vanadium carbide (VC) (P-6m2, No. 187) / PBEsol / volume: 9.0 Å³ per atom; vs experiment: VC (Fm-3m): volume = 9.14 Å³/atom (diffraction)
TiRuAl5 (P4/mmm, No. 123), ε_biax = -3% in the (001) plane / PBEsol / volume: 15.3 Å³ per atom
ZrScTi2Ni8Al4 (I4/mmm, No. 139) / r²SCAN / volume: 13.2 Å³ per atom
Sr3Zn (P4/mmm), +3% biaxial strain in the (001) plane / r²SCAN / volume: 43.2 Å³ per atom
YPdAu4 (Cmcm, No. 63) / HISS / volume: 18.6 Å³ per atom
MgAl2GeN4 (I-42m, No. 121) / r²SCAN / volume: 11.0 Å³ per atom
Cs2NaZnF6 (Fm-3m) / r²SCAN / volume: 16.5 Å³ per atom
orthorhombic indium vanadate / r²SCAN / volume: 13.6 Å³ per atom; vs experiment: volume = 13.53 Å³/atom (diffraction)
Ag9Al5Cd (R3, No. 146) / PBEsol / volume: 18.0 Å³ per atom
Ta3Sn (Pm-3n, No. 223) / PBEsol / volume: 18.2 Å³ per atom; vs experiment: volume = 18.36 Å³/atom (diffraction)
ZrMoSi (Pnma, No. 62), ε_biax = +2% in the (100) plane / GAM / volume: 16.7 Å³ per atom
MnNi14Sn (P4/mmm) / PBEsol / volume: 11.0 Å³ per atom
Ta6NiPt (Pm-3, No. 200) / r²SCAN / volume: 16.7 Å³ per atom
ordered Ga0.5Al0.5Sb (Cm, No. 8) / PBEsol / volume: 22.8 Å³ per atom
Fe2TeS6 (P42/mnm, No. 136), P = 20 GPa / PET-OMat-S (machine-learned potential) / volume: 15.6 Å³ per atom
VCr (Imma, No. 74) / HSE06 / volume: 12.0 Å³ per atom
AlGaTeSSe (Pc) / PBEsol / volume: 28.1 Å³ per atom
La4Tl2O (I4/mmm) / PBEsol / volume: 28.7 Å³ per atom
Fe3Ni7 (C2/m, No. 12) / MACE-MPA-0 (machine-learned potential) / volume: 11.2 Å³ per atom
SnPt2S3Se3 (P3m1, No. 156), ε_biax = -2.4% in the (0001) plane / rVV10 / volume: 21.6 Å³ per atom
Ti5Sn (Cmmm) / PBEsol / volume: 17.2 Å³ per atom
ordered Ge0.5Si0.5O2 (I41md, No. 109), ε_biax = +1.5% in the (001) plane / rigid-ion Morse (force field) / volume: 9.1 Å³ per atom
TaW5Mo (Fmm2), -3% biaxial strain in the (001) plane / HSE06 / volume: 15.5 Å³ per atom
CoPd2IrGe8 (C2, No. 5), P = 6 GPa / PBEsol / volume: 15.4 Å³ per atom
ordered Si0.75Ge0.25C (Amm2, No. 38) / LDA / volume: 11.0 Å³ per atom
Co5Al (P4/mmm, No. 123) / r²SCAN / volume: 11.2 Å³ per atom
ZrWGe (P4/nmm) / revTPSS / volume: 17.4 Å³ per atom
scandium phosphide (ScP) (P-6m2, No. 187), uniaxially strained by +1.5% along [11-20] / PBEsol / volume: 19.1 Å³ per atom; vs experiment: unstrained ScP (Fm-3m): volume = 18.74 Å³/atom (diffraction)
Sc3IrRhGa (I4/mmm, No. 139) / r²SCAN / volume: 17.4 Å³ per atom
C3H5AuClN (P21/m, No. 11) / r²SCAN+D3(BJ) / volume: 12.0 Å³ per atom
Ta2NbW5 (Cmmm, No. 65) / PBEsol / volume: 16.3 Å³ per atom
SrCaY4O8 (F-43m) / MS1 / volume: 16.4 Å³ per atom